Task: estimate the r²SCAN result for Ga3Sb2As in Cm.
Answer: volume per atom 26.7 Å3/atom

Task: estimate the PBEsol result for zincblende SnC in F-43m.
Answer: volume per atom 15.9 Å3/atom

Q: What does r2SCAN+D3(BJ) give for ZrSe3 in P21/m?
A: The volume per atom is 24.0 Å3/atom.
Measurements on ZrSe3 (P21/m) find a volume of 23.89 Å³/atom (diffraction).

Task: estimate the PBEsol result for In2NAs in P-4m2.
Answer: volume per atom 21.1 Å3/atom

Q: What does r²SCAN give for Cd2Al3GaSe8 in C2?
A: The volume per atom is 26.0 Å3/atom.

Q: What does MACE-MPA-0 (machine-learned potential) give for Nb2O5 in C2/m?
A: The volume per atom is 19.2 Å3/atom.
Measurements on Nb2O5 (C2/c) find a volume of 11.91 Å³/atom (diffraction).

Q: What does PBEsol give for Zr3TiPd4Sn4 in P-43m?
A: The volume per atom is 20.5 Å3/atom.

Q: What does r²SCAN give for fcc Pd?
A: The volume per atom is 15.0 Å3/atom.
Experiment gives it a volume of 14.75 Å³/atom (diffraction).

Q: What does r²SCAN give for Sn2SeS in P4/mmm?
A: The volume per atom is 25.8 Å3/atom.

Task: estimate the PET-OMat-S (machine-learned potential) result for ordered Co2As0.25P0.75 in Pm.
Answer: volume per atom 11.1 Å3/atom

Q: What does PBEsol give for Sr3Ti2RuO9 in P-3m1?
A: The volume per atom is 11.8 Å3/atom.

Task: estimate the GFN1-xTB (tight binding) result for SnSi2Ge3 in P1.
Answer: volume per atom 24.5 Å3/atom

Q: What does PBE give for Ta2NbSi6 in C222?
A: The volume per atom is 14.7 Å3/atom.

Task: estimate the SevenNet-l3i5 (machine-learned potential) result for eta-AuSn4 in Ccce.
Answer: volume per atom 26.3 Å3/atom
Experimentally, AuSn4 (Aea2) has a volume of 24.84 Å³/atom (diffraction).

Q: What does PBEsol give for Ti3O5 in Cmcm?
A: The volume per atom is 11.4 Å3/atom.
As measured, it has a volume of 10.77 Å³/atom (diffraction).

Q: What does rev-vdW-DF2 give for WMoTe4 in C2/m?
A: The volume per atom is 25.4 Å3/atom.

Q: What does PBEsol give for In2AsSb in P3m1?
A: The volume per atom is 31.4 Å3/atom.

Task: estimate the r²SCAN result for PbBi in P4/mmm.
Answer: volume per atom 31.7 Å3/atom

Q: What does WC give for A-type Y2O3?
A: The volume per atom is 13.3 Å3/atom.
In the lab, Y2O3 (Ia-3) shows a volume of 14.89 Å³/atom (diffraction).

Task: estimate the LDA result for CoB in Pnma.
Answer: volume per atom 7.4 Å3/atom
When it is measured, the volume is 7.86 Å³/atom (diffraction).

Task: estimate the PBEsol result for ZrSiC2 in P63mc.
Answer: volume per atom 13.1 Å3/atom

Q: What does r2SCAN+D3(BJ)-ATM give for delta-GaSe in P63mc?
A: The volume per atom is 24.8 Å3/atom.
Experimentally, it has a volume of 24.41 Å³/atom (diffraction).

Task: estimate the PBEsol result for MgLu2 in R32.
Answer: volume per atom 26.2 Å3/atom

Task: estimate the PBE result for Na2LaLuS4 in C2/m.
Answer: volume per atom 24.0 Å3/atom

Task: estimate the PET-OMat-S (machine-learned potential) result for MgZnSSe in P3m1.
Answer: volume per atom 23.4 Å3/atom

Q: What does PBE give for HfWO4 in Pc?
A: The volume per atom is 11.2 Å3/atom.

Q: What does SevenNet-l3i5 (machine-learned potential) give for SrCuMnAs2 in I-4m2 (remark: doubtful: it relaxed to a cell whose proportions differ from the given one's by over 8%)?
A: The volume per atom is 20.7 Å3/atom.

Q: What does PBEsol give for Co2NiRuSi8 in I4/mmm?
A: The volume per atom is 13.2 Å3/atom.

Q: What does PET-OMat-S+D3(BJ) (machine-learned potential) give for Mg2Hg2Se3S in Fmm2?
A: The volume per atom is 26.6 Å3/atom.

Task: estimate the EAM (force field) result for CoAg3 in Pm-3m.
Answer: volume per atom 15.6 Å3/atom

Q: What does PBEsol give for FeCoSi4 in C2/m?
A: The volume per atom is 12.6 Å3/atom.

Task: estimate the PBEsol result for Sc3Pb in I4/mmm.
Answer: volume per atom 22.8 Å3/atom